First-principles data

indium phosphate in I4̄ | GGA-PBEsol | mean atomic volume 17.4 Å3/atom; vs experiment: InPO4 (Cmcm): volume = 11.75 Å³/atom (diffraction)
Zr₄NiPtGe₂Si₂ in Cm | GGA-PBEsol | mean atomic volume 16.6 Å3/atom
SrAg₂SeTe in P3m1 | r2SCAN meta-GGA | mean atomic volume 27.2 Å3/atom
PtSeTe in P2₁/m | GGA-PBEsol | mean atomic volume 22.0 Å3/atom
KSeO₄ in P1̄ | r2SCAN meta-GGA | mean atomic volume 17.0 Å3/atom
TiNb₄ in C2/m | r2SCAN meta-GGA | mean atomic volume 17.8 Å3/atom
CoPt₂ in I4/mmm | GGA-PBEsol | mean atomic volume 13.7 Å3/atom
MgSc3Ru2 in P4/mmm | r²SCAN+D3(BJ)-ATM | mean atomic volume 18.6 Å3/atom